DFT results

Calculations on a (110) slab of LiBiI4 (Imma) (t_film = 9.4 Å) with HSE06 (remark: doubtful: differences from other cells or methods may come from unequal k-meshes, smearings or other settings) yield a calculated minimum direct energy gap of 2.677 eV.
Calculations on a sheet of SnPtSeS3 with PBEsol yield an electron affinity χ of 4.83 eV.
Calculations on germanium-I with revPBE yield a V/N of 24.4 Å^3/atom. In the lab, Ge (Fd-3m) shows a volume of 22.63 Å³/atom (298 K, diffraction).
Calculations on ordered MgS0.5Te0.5 (P-6m2) with PBE (remark: doubtful) yield a static k value of 19.6.
With r2SCAN, we obtain for a (11-20) slab of InAl2N3 (P3m1) (t_film = 9.8 Å) a specific surface energy of 1.71 J/m2.
With LDA, we obtain for a sheet of boron nitride (Fmm2) (N = 4 layers) an ionization potential of 5.95 eV.
Calculations on ordered Cd0.6Hg0.4S0.2Te0.8 (Cm) with PBEsol yield a V/N of 32.3 Å^3/atom.
Calculations on a sheet of Hf3SeS5 (P31m) (N = 2 layers) with PBE+D3(BJ) yield a cleavage energy of 0.41 J/m2.
With rev-vdW-DF2, we obtain for a (11-20) slab of Sn2SiGe3 (P3m1) (hydrogen-terminated film, 6.3 Å thick) an electron affinity χ of 3.61 eV.
With PBE, we obtain for a (110) slab of MnCoAlSi (F-43m) (t_film = 7.9 Å) (remark: doubtful) a DOS within ~0.2 eV of EF of 1.143 states/eV per atom.
Calculations on SrMg3Se4 (Pm-3m) with PET-OMAD-S (machine-learned potential) yield a ΔEf of -1.34 eV atom⁻¹.
With PBEsol, we obtain for the (101) surface of L10 NiFe (P4/mmm) (8.2 Å film) (remark: doubtful: it includes the strain energy of another functional's geometry) a specific surface energy of 2.51 J/m2.
Calculations on a (101) slab of C16 Al2Cu (t_film = 3.8 Å) with WC yield a work function φ of 4.53 eV.
With PBE, we obtain for a substitutional Al impurity at the Ge site (4-fold site) in CaBe2Ge2 (Cmme) (site fraction 1/12) a lattice parameter along the a axis of 5.650 Å, a length of lattice vector b of 5.684 Å, a cell parameter along the c axis of 9.950 Å, a ⟨dNN⟩ (dopant site, 4-fold coordination) of 2.440 Å and a change in cell volume per atom of -0.409 %.
With PET-OMat-S (machine-learned potential), we obtain for NaSc3HgAs4 (P-43m) a ΔEf of -0.52 eV atom⁻¹.
With HSE06@PBE, we obtain for a (110) slab of ordered Mg0.5Zn0.5O (P4/mmm) (t_film = 8.5 Å) a calculated minimum direct energy gap of 4.274 eV. In the lab, Mg0.5Zn0.5O (alloy, P63mc) shows a band gap of 4.5 eV (film).